Benchmark for C6H10N4O (P-1)

Volume. Experiment gives 10.34 Å³/atom (123 K, diffraction). Calculations give 9.896 Å³/atom with rVV10, 9.967 Å³/atom with HSE06+D3, 9.842 Å³/atom with r2SCAN+D3(BJ), 9.545 Å³/atom with PET-OMAD-S+D3(BJ) (machine-learned potential) and 9.76 Å³/atom with r2SCAN+rVV10.